1. L12 Ni₃Ge: LDA mean Fermi velocity 1.663 10⁵ m/s
2. HfGeO₄ (Cmmm), +3% (001) biaxial strain, out-of-plane dimension fixed: LDA energy relative to the unstrained cell 28.17 meV/atom, mean in-plane stress, positive in tension 13.41 GPa
3. cubic perovskite BaTiO₃: SevenNet-l3i5+D3(BJ) (machine-learned potential) volume 12.9 Å³ per atom [measured: volume 13.14 Å³/atom (298 K, diffraction)]
4. NbWO₄ (I-4m2): rev-vdW-DF2 computed band gap 0.00 eV
5. Rb2ZnSeSO6 (R-3m): r2SCAN computed band gap 4.41 eV
6. ordered Ge₀.₅Si₀.₅O₂ (Cmmm), uniaxial [100] strain of +1.5%, laterally clamped: PBE0@PBE computed band gap 5.64 eV
7. Na₃BN₂ (P2₁/c), +1.6% equibiaxial strain in (100): rev-vdW-DF2 mean electron mass 0.45 electron masses
8. Sr₂ZrRuO₆ (I4/m), +1% equibiaxial strain in (001): MACE-MPA-0 (machine-learned potential) volume 13.7 Å³ per atom
9. HfZrGe₂O₈ (C2/m): PBE energy of formation -2.48 eV per atom
10. ReMoO6 (P4/mmm), +2% biaxial strain in the (001) plane: LDA (remark: doubtful) shortest distance from Re to its first shell of neighbours 1.864 Å, longest distance from Re to its first shell of neighbours 1.881 Å
11. In₃Al₃P₃Sb₂As (Amm2): PBE density of states within about 0.4 eV of the Fermi level 0.041 states/eV per atom, energy relative to the Pmm2 order -4.921 meV/atom
12. Li₂TaNbO₆ (R-3): PBE volume 10.9 Å³ per atom
13. MgZnF4 (Cmmm): LDA computed band gap 4.64 eV
14. PdCo (P-3m1), -3% equibiaxial strain in (0001): PBE (remark: not the ground state; doubtful: the average over energy may be far from the value at the Fermi level itself, and can even change the other way) density of states within about 0.4 eV of the Fermi level 1.014 states/eV per atom
15. γ′-Ni₃Ga, with the lattice vectors of Ni₃Si: LDA net moment 0.14 μB per atom [measured: Ni3Ga (Pm-3m): saturation moment per atom 0.029 μB (doped with 0.1 at.% Fe; printed per Fe atom, magnetization)]
16. zincblende InP: PBE volume 26.4 Å³ per atom [measured: volume 25.27 Å³/atom (diffraction)]
17. FeCoPdNi (Pmmm), -3% equibiaxial strain in (100): CHGNet 0.3.0 (machine-learned potential) energy relative to the unstrained cell 4.411 meV/atom, mean in-plane stress, positive in tension -2.178 GPa
18. PtNi2Cu4 (R3m), -1% uniaxial strain along [0001]: PET-OMat-S (machine-learned potential) volume 12.2 Å³ per atom
19. TaVO₅ (Pnma), -3.6% equibiaxial strain in (001): PET-OMat-S+D3(BJ) (machine-learned potential) volume 16.4 Å³ per atom [measured: unstrained TaVO5 (Pnma): volume 16.19 Å³/atom (diffraction)]
20. ZrBr₂, ultrathin sheet: PBEsol computed band gap 0.58 eV
21. Ir2PtNiSi4 (Pm): PBE volume 14.2 Å³ per atom
22. HfZrTi₂O₈ (Cmm2), +0.5% uniaxial strain parallel to [100]: MS2 hole mass (harmonic mean over directions) 2.327 m_e
23. CaGe3Se2S2 (P4/mmm), on the lattice of CaSn3Se2S2: PBEsol computed band gap 0.26 eV
24. half-Heusler ZrCoSb (F-43m): PBE density 7.979 g/cm³, mean distance to the nearest neighbour 2.639 Å, lattice constant a 6.094 Å, mean distance from the Sb site to its 4 nearest neighbours 2.639 Å [measured: a = 6.068 Å (MgAgAs type (half-Heusler))]